Computed values

Task: estimate the PBE+D3(BJ) result for MgCu2 (space group I4/mmm).
Answer: atomic volume 13.5 Å3/atom
As measured, MgCu2 (Fd-3m) has a volume of 14.42 Å³/atom (diffraction).

Task: estimate the PBEsol result for MnS (space group R-3m) (-3.6% biaxial strain in the (0001) plane).
Answer: atomic volume 15.4 Å3/atom
Experiment gives unstrained MnS (F-43m) a volume of 21.95 Å³/atom (diffraction).

Q: What does r2SCAN give for monoclinic Ti2SnO6 (space group C2) (+1% biaxial strain in the (001) plane)?
A: The atomic volume is 18.1 Å3/atom.

Q: What does PBE give for CoAg2Cu5 (space group P3m1) (-1.5% uniaxial strain along [1-100])?
A: The atomic volume is 13.4 Å3/atom.

Task: estimate the PET-MAD-S 1.6 (machine-learned potential) result for Rb2Na2Se3S3 (space group Cm).
Answer: atomic volume 28.5 Å3/atom

Q: What does PBEsol give for tetragonal Sr2ScAsO6 (space group P4/mmm)?
A: The atomic volume is 12.2 Å3/atom.

Q: What does PBEsol give for hexagonal Pt6GeSi2 (space group P-6) (-1% uniaxial strain along [0001])?
A: The atomic volume is 14.6 Å3/atom.

Task: estimate the r2SCAN result for Co (space group Fm-3m).
Answer: atomic volume 10.9 Å3/atom
In experiments on it, the volume is 11.13 Å³/atom (diffraction).

Q: What does PBEsol give for NaLaSn2O6 (space group Imm2)?
A: The atomic volume is 12.9 Å3/atom.

Q: What does PBEsol give for bcc molybdenum?
A: The atomic volume is 15.3 Å3/atom.
In experiments on Mo (Im-3m), the volume is 15.59 Å³/atom (diffraction).

Task: estimate the MACE-MPA-0 (machine-learned potential) result for rhombohedral AlNb2Mo3Co7 (space group R3m).
Answer: atomic volume 12.8 Å3/atom

Q: What does PBE give for face-centered cubic silver?
A: The atomic volume is 18.0 Å3/atom.
In the lab, it shows a volume of 17.05 Å³/atom (293 K, diffraction).

Task: estimate the PBEsol result for tetragonal PbZnTe2 (space group I4/mcm) (at 2 GPa).
Answer: atomic volume 26.2 Å3/atom

Task: estimate the PBE+D3(BJ) result for trigonal Al4N3As (space group P3m1) (remark: doubtful: the cell may not be fully relaxed).
Answer: atomic volume 18.9 Å3/atom

Task: estimate the SevenNet-0 (machine-learned potential) result for CoPd (space group P3m1) (+1% biaxial strain in the (11-20) plane).
Answer: atomic volume 13.7 Å3/atom

Task: estimate the PBE result for tetragonal ZrTiPd2Sn2 (space group P-4m2) (at 4 GPa).
Answer: atomic volume 20.3 Å3/atom

Q: What does r2SCAN give for HfTiNb2Si4 (space group Pm) (-0.75% biaxial strain in the (100) plane)?
A: The atomic volume is 15.4 Å3/atom.

Q: What does PBEsol give for wurtzite lithium chloride?
A: The atomic volume is 20.1 Å3/atom.
In the lab, LiCl (Fm-3m) shows a volume of 17.00 Å³/atom (diffraction).

Task: estimate the PBE+D3(BJ) result for Ga2TeSe (space group P-6m2).
Answer: atomic volume 27.2 Å3/atom

Q: What does PBEsol give for tetragonal Co2NiSi6 (space group I4/mmm) (+1% biaxial strain in the (001) plane)?
A: The atomic volume is 12.7 Å3/atom.

Q: What does PBE give for tetragonal aluminum niobate (AlNbO4) (space group P-4m2)?
A: The atomic volume is 10.1 Å3/atom.

Task: estimate the PBE result for rhombohedral ScInGa2O6 (space group R3) (+2.4% biaxial strain in the (0001) plane).
Answer: atomic volume 11.7 Å3/atom

Task: estimate the PBE+D3(BJ) result for trigonal InGa3Te2Se2 (space group P3m1) (-1.6% biaxial strain in the (0001) plane).
Answer: atomic volume 27.8 Å3/atom

Q: What does r2SCAN give for cubic CsPbBr3 (space group Pm-3m) (-2.4% uniaxial strain along [111])?
A: The atomic volume is 41.8 Å3/atom.
In the lab, unstrained CsPbBr3 (Pm-3m) shows a volume of 40.45 Å³/atom (diffraction).

Q: What does PBEsol give for In3GaP3Sb (space group Pm) (+1% uniaxial strain along [010])?
A: The atomic volume is 26.3 Å3/atom.

Task: estimate the LDA result for monoclinic Ga4TeSe2S (space group Cm) (+1.2% biaxial strain in the (001) plane).
Answer: atomic volume 22.4 Å3/atom

Q: What does MACE-MPA-0 (machine-learned potential) give for monoclinic CsCrP2Se7 (space group C2) (-0.5% uniaxial strain along [100])?
A: The atomic volume is 31.3 Å3/atom.

Q: What does PBE give for cubic aluminum antimonide (AlSb) (space group F-43m) (+0.8% uniaxial strain along [110])?
A: The atomic volume is 30.2 Å3/atom.
Measurements on unstrained AlSb (F-43m) find a volume of 28.86 Å³/atom (diffraction).

Task: estimate the MACE-MPA-0 (machine-learned potential) result for K2NiF4 (space group I4/mmm).
Answer: atomic volume 15.8 Å3/atom
As measured, it has a volume of 14.99 Å³/atom (diffraction).

Task: estimate the MACE-MPA-0 (machine-learned potential) result for rhombohedral BeZnS2 (space group R3m) (+2% biaxial strain in the (0001) plane).
Answer: atomic volume 17.9 Å3/atom

Q: What does PBE give for tetragonal MnNiZnSn (space group P4mm)?
A: The atomic volume is 15.1 Å3/atom.

Task: estimate the PBE result for CuPt-ordered In2SbAs.
Answer: atomic volume 33.5 Å3/atom